Calculated properties

| crystal | space group | system | method | calculated E$_g$^dir [eV] | lab value |
|---|---|---|---|---|---|
| Ge1 O4 Sn3 | No. 8 | 1.5 GPa | HSE06@PBE | 2.324 | - |
| N4 O1 S1 Ti4 | No. 8 | - | HSE06 | 2.982 | - |
| Sn3N4 | I-43d | at 15 GPa | rev-vdW-DF2 | 1.130 | Sn3N4 (Fd-3m) at ambient pressure: band gap 1.6 eV (powder, soft X-ray absorption and emission spectroscopy) |
| Cl2 In1 Li1 | No. 166 | 9 GPa | HSE06+SOC | 1.994 | - |
| rock salt calcium sulphide | No. 225 | +2.4% (111) biaxial strain | GGA-PBE | 3.120 | unstrained CaS (NaCl type, Fm-3m): smallest direct gap 5.34 eV (single crystal, 2 K, direct gap at X point) |
| Al2 La1 O6 Y1 | No. 155 | - | GW (G₀W₀@PBE) | 6.886 | - |
| LiI | P63mc | +2.4% biaxial strain in the (0001) plane | HSE06@PBE | 5.073 | LiI (P63mc): optical gap 6.12 eV (film, exciton spectrum) |
| Ga1 In1 O6 Sc2 | No. 146 | - | HSE06 | 4.865 | - |
| barium selenate (BaSeO$_4$) | No. 216 | - | r²SCAN | 4.002 | - |
| rock salt barium monoxide | No. 225 | - | GGA-PBE | 2.096 | smallest direct gap 3.98 eV (NaCl type, single crystal, 2 K, direct gap at X point) |
| Al1 B1 N2 | No. 187 | 1.5 GPa | GW (G₀W₀@PBE) | 3.493 | - |
| Ge1 Hf1 Mg2 O6 | No. 146 | - | r²SCAN0 | 7.295 | - |
| rhombohedral aluminium carbide | No. 166 | +3% (0001) biaxial strain | HSE06 | 2.811 | - |
| Mg1 O2 Zn1 | No. 31 | - | PBE0@PBE | 4.289 | Mg1 O2 Zn1 (alloy, P63mc): band gap 4.5 eV (film) |
| HfZrSe4 | I-4m2 | - | RPBE | 0.752 | - |
| Ag1 Li2 Sb1 | No. 63 | - | HSE06@PBE | 0.578 | - |